- NaNbO<sub>3</sub> (R3m): r²SCAN calculated direct gap E<sub>g</sub>^dir 3.87 eV [lab value: NaNbO3 (Pbcm): smallest direct gap = 4.45 eV (295 K, spectroscopic ellipsometry)]